Sr3MgGeN4 in Pnna by r²SCAN -> average linear CTE at 100 K 5.5 ×10⁻⁶ K⁻¹, average linear CTE at 200 K 8.8 ×10⁻⁶ K⁻¹, average linear CTE at 300 K 10.4 ×10⁻⁶ K⁻¹, average linear CTE at 400 K 11.1 ×10⁻⁶ K⁻¹, average linear CTE at 500 K 11.5 ×10⁻⁶ K⁻¹, average linear CTE at 700 K 11.9 ×10⁻⁶ K⁻¹
manganese cobalt boride (Mn3Co20B6) in Fm-3m by r²SCAN -> average linear CTE at 1000 K 15.1 ×10⁻⁶ K⁻¹
Ca4IrO6 in R-3c by r²SCAN -> average linear CTE at 1000 K 14.6 ×10⁻⁶ K⁻¹
pyrite-type nickel diphosphide by r²SCAN -> average linear CTE at 1000 K 8.8 ×10⁻⁶ K⁻¹, average linear CTE at 1300 K 9.0 ×10⁻⁶ K⁻¹
scheelite-type lutetium orthovanadate in I41/a by r²SCAN -> average linear CTE at 1000 K 8.3 ×10⁻⁶ K⁻¹, average linear CTE at 1300 K 8.3 ×10⁻⁶ K⁻¹
hexagonal tungsten carbide in P-6m2 by r²SCAN -> average linear CTE at 1000 K 5.0 ×10⁻⁶ K⁻¹, average linear CTE at 1300 K 5.1 ×10⁻⁶ K⁻¹
CuIn2AsTe2 in I-4m2 by r2SCAN+rVV10 -> average linear CTE at 1000 K 7.6 ×10⁻⁶ K⁻¹, average linear CTE at 1300 K 7.7 ×10⁻⁶ K⁻¹
Ni3Cu in Pm-3m by r²SCAN -> average linear CTE at 100 K 6.7 ×10⁻⁶ K⁻¹, average linear CTE at 200 K 10.9 ×10⁻⁶ K⁻¹, average linear CTE at 300 K 12.1 ×10⁻⁶ K⁻¹, average linear CTE at 400 K 12.6 ×10⁻⁶ K⁻¹, average linear CTE at 500 K 12.9 ×10⁻⁶ K⁻¹, average linear CTE at 700 K 13.3 ×10⁻⁶ K⁻¹
ZnAl4As4Se in R3m by r²SCAN -> average linear CTE at 100 K 1.4 ×10⁻⁶ K⁻¹, average linear CTE at 200 K 4.1 ×10⁻⁶ K⁻¹, average linear CTE at 300 K 5.2 ×10⁻⁶ K⁻¹, average linear CTE at 400 K 5.6 ×10⁻⁶ K⁻¹, average linear CTE at 500 K 5.8 ×10⁻⁶ K⁻¹, average linear CTE at 700 K 6.0 ×10⁻⁶ K⁻¹
Gd3GaO6 in Cmc21 by r²SCAN -> average linear CTE at 100 K 3.9 ×10⁻⁶ K⁻¹, average linear CTE at 200 K 6.9 ×10⁻⁶ K⁻¹, average linear CTE at 300 K 8.2 ×10⁻⁶ K⁻¹, average linear CTE at 400 K 8.9 ×10⁻⁶ K⁻¹, average linear CTE at 500 K 9.2 ×10⁻⁶ K⁻¹, average linear CTE at 700 K 9.5 ×10⁻⁶ K⁻¹; vs experiment: linear thermal expansion coefficient 9.76 10⁻⁶/K (polycrystal, 298 to 1273 K, high-temperature X-ray diffraction)
indium gallium antimonide (InGa7Sb8) in F-43m by r2SCAN+rVV10 -> average linear CTE at 100 K 3.6 ×10⁻⁶ K⁻¹, average linear CTE at 200 K 6.0 ×10⁻⁶ K⁻¹, average linear CTE at 300 K 6.6 ×10⁻⁶ K⁻¹, average linear CTE at 400 K 6.9 ×10⁻⁶ K⁻¹, average linear CTE at 500 K 7.0 ×10⁻⁶ K⁻¹, average linear CTE at 700 K 7.1 ×10⁻⁶ K⁻¹
scandium gallium oxide (ScGaO3) in C2/c by r²SCAN -> average linear CTE at 1300 K 6.4 ×10⁻⁶ K⁻¹
europium iridium silicide (EuIrSi3) in I4mm by r²SCAN -> average linear CTE at 100 K 5.6 ×10⁻⁶ K⁻¹, average linear CTE at 200 K 8.7 ×10⁻⁶ K⁻¹, average linear CTE at 300 K 9.8 ×10⁻⁶ K⁻¹, average linear CTE at 400 K 10.2 ×10⁻⁶ K⁻¹, average linear CTE at 500 K 10.5 ×10⁻⁶ K⁻¹, average linear CTE at 700 K 10.7 ×10⁻⁶ K⁻¹
Zn8Se7S in F-43m by r²SCAN -> average linear CTE at 100 K 3.9 ×10⁻⁶ K⁻¹, average linear CTE at 200 K 7.1 ×10⁻⁶ K⁻¹, average linear CTE at 300 K 8.0 ×10⁻⁶ K⁻¹, average linear CTE at 400 K 8.3 ×10⁻⁶ K⁻¹, average linear CTE at 500 K 8.4 ×10⁻⁶ K⁻¹, average linear CTE at 700 K 8.6 ×10⁻⁶ K⁻¹
yttrium copper sulfide (YCuS2) in P212121 by r²SCAN -> average linear CTE at 100 K 10.2 ×10⁻⁶ K⁻¹, average linear CTE at 200 K 14.0 ×10⁻⁶ K⁻¹, average linear CTE at 300 K 15.1 ×10⁻⁶ K⁻¹, average linear CTE at 400 K 15.5 ×10⁻⁶ K⁻¹, average linear CTE at 500 K 15.7 ×10⁻⁶ K⁻¹
Zr3O in R-3c by r²SCAN -> average linear CTE at 1000 K 7.9 ×10⁻⁶ K⁻¹, average linear CTE at 1300 K 8.0 ×10⁻⁶ K⁻¹
manganese boride (Mn5B3) in I4/mcm by r²SCAN -> average linear CTE at 1000 K 12.9 ×10⁻⁶ K⁻¹, average linear CTE at 1300 K 13.2 ×10⁻⁶ K⁻¹
Ti2C in Fd-3m by r²SCAN -> average linear CTE at 100 K 1.6 ×10⁻⁶ K⁻¹, average linear CTE at 200 K 3.6 ×10⁻⁶ K⁻¹, average linear CTE at 300 K 4.6 ×10⁻⁶ K⁻¹, average linear CTE at 400 K 5.1 ×10⁻⁶ K⁻¹, average linear CTE at 500 K 5.4 ×10⁻⁶ K⁻¹, average linear CTE at 700 K 5.7 ×10⁻⁶ K⁻¹
barium lutetium oxide (Ba3Lu4O9) in R3 by r²SCAN -> average linear CTE at 100 K 5.5 ×10⁻⁶ K⁻¹, average linear CTE at 200 K 8.0 ×10⁻⁶ K⁻¹, average linear CTE at 300 K 9.1 ×10⁻⁶ K⁻¹, average linear CTE at 400 K 9.7 ×10⁻⁶ K⁻¹, average linear CTE at 500 K 10.0 ×10⁻⁶ K⁻¹, average linear CTE at 700 K 10.2 ×10⁻⁶ K⁻¹
ordered inverse spinel magnesium indium oxide in P4122 by r²SCAN -> average linear CTE at 100 K 1.4 ×10⁻⁶ K⁻¹, average linear CTE at 200 K 4.5 ×10⁻⁶ K⁻¹, average linear CTE at 300 K 6.2 ×10⁻⁶ K⁻¹, average linear CTE at 400 K 7.1 ×10⁻⁶ K⁻¹, average linear CTE at 500 K 7.6 ×10⁻⁶ K⁻¹, average linear CTE at 700 K 8.0 ×10⁻⁶ K⁻¹
Fe-langasite Sr3Fe3NbSi2O14 by r2SCAN+U -> average linear CTE at 1300 K 7.9 ×10⁻⁶ K⁻¹
rock-salt ZrC in Fm-3m by r²SCAN -> average linear CTE at 100 K 2.2 ×10⁻⁶ K⁻¹, average linear CTE at 200 K 4.6 ×10⁻⁶ K⁻¹, average linear CTE at 300 K 5.8 ×10⁻⁶ K⁻¹, average linear CTE at 400 K 6.5 ×10⁻⁶ K⁻¹, average linear CTE at 500 K 6.8 ×10⁻⁶ K⁻¹, average linear CTE at 700 K 7.1 ×10⁻⁶ K⁻¹; vs experiment: linear thermal expansion coefficient 6.73 10⁻⁶/K (B1)
SrAl4O7 (strontium dialuminate) in C2/c by r²SCAN -> average linear CTE at 1300 K 5.8 ×10⁻⁶ K⁻¹
CuInTe2 (copper indium telluride) in I-42d by r2SCAN+rVV10 -> average linear CTE at 100 K 5.7 ×10⁻⁶ K⁻¹, average linear CTE at 200 K 8.2 ×10⁻⁶ K⁻¹, average linear CTE at 300 K 8.8 ×10⁻⁶ K⁻¹, average linear CTE at 400 K 9.0 ×10⁻⁶ K⁻¹, average linear CTE at 500 K 9.1 ×10⁻⁶ K⁻¹, average linear CTE at 700 K 9.2 ×10⁻⁶ K⁻¹; vs experiment: linear thermal expansion coefficient 7.1 10⁻⁶/K (chalcopyrite, 300 K)
stannite-type Cu2HgSnTe4 by r2SCAN+rVV10 -> average linear CTE at 100 K 6.4 ×10⁻⁶ K⁻¹, average linear CTE at 200 K 8.8 ×10⁻⁶ K⁻¹, average linear CTE at 300 K 9.4 ×10⁻⁶ K⁻¹, average linear CTE at 400 K 9.6 ×10⁻⁶ K⁻¹, average linear CTE at 500 K 9.8 ×10⁻⁶ K⁻¹, average linear CTE at 700 K 9.9 ×10⁻⁶ K⁻¹
HgBeSe2 in I-42d by r²SCAN -> average linear CTE at 1000 K 10.3 ×10⁻⁶ K⁻¹, average linear CTE at 1300 K 10.3 ×10⁻⁶ K⁻¹
Ba2H3Br in P-3m1 by r²SCAN -> average linear CTE at 100 K 17.1 ×10⁻⁶ K⁻¹, average linear CTE at 200 K 21.0 ×10⁻⁶ K⁻¹, average linear CTE at 300 K 24.0 ×10⁻⁶ K⁻¹, average linear CTE at 400 K 26.0 ×10⁻⁶ K⁻¹, average linear CTE at 500 K 27.0 ×10⁻⁶ K⁻¹
hafnium silicide (Hf3Si2) in P4/mbm by r²SCAN -> average linear CTE at 1000 K 7.6 ×10⁻⁶ K⁻¹, average linear CTE at 1300 K 7.7 ×10⁻⁶ K⁻¹
RuSi4P4 in P1 by r²SCAN -> average linear CTE at 1000 K 6.1 ×10⁻⁶ K⁻¹, average linear CTE at 1300 K 6.2 ×10⁻⁶ K⁻¹
zinc aluminate spinel by r²SCAN -> average linear CTE at 100 K 1.0 ×10⁻⁶ K⁻¹, average linear CTE at 200 K 3.8 ×10⁻⁶ K⁻¹, average linear CTE at 300 K 5.7 ×10⁻⁶ K⁻¹, average linear CTE at 400 K 6.8 ×10⁻⁶ K⁻¹, average linear CTE at 500 K 7.4 ×10⁻⁶ K⁻¹, average linear CTE at 700 K 8.0 ×10⁻⁶ K⁻¹; vs experiment: linear thermal expansion coefficient 10.7 10⁻⁶/K (polycrystal, 343 to 1873 K, dilatometry)
Mg2TeSe in I-42d by r2SCAN+rVV10 -> average linear CTE at 1000 K 6.5 ×10⁻⁶ K⁻¹, average linear CTE at 1300 K 6.5 ×10⁻⁶ K⁻¹
Sc2Se2S in C2/m by r²SCAN -> average linear CTE at 100 K 7.8 ×10⁻⁶ K⁻¹, average linear CTE at 200 K 11.4 ×10⁻⁶ K⁻¹, average linear CTE at 300 K 12.3 ×10⁻⁶ K⁻¹, average linear CTE at 400 K 12.7 ×10⁻⁶ K⁻¹, average linear CTE at 500 K 12.9 ×10⁻⁶ K⁻¹, average linear CTE at 700 K 13.1 ×10⁻⁶ K⁻¹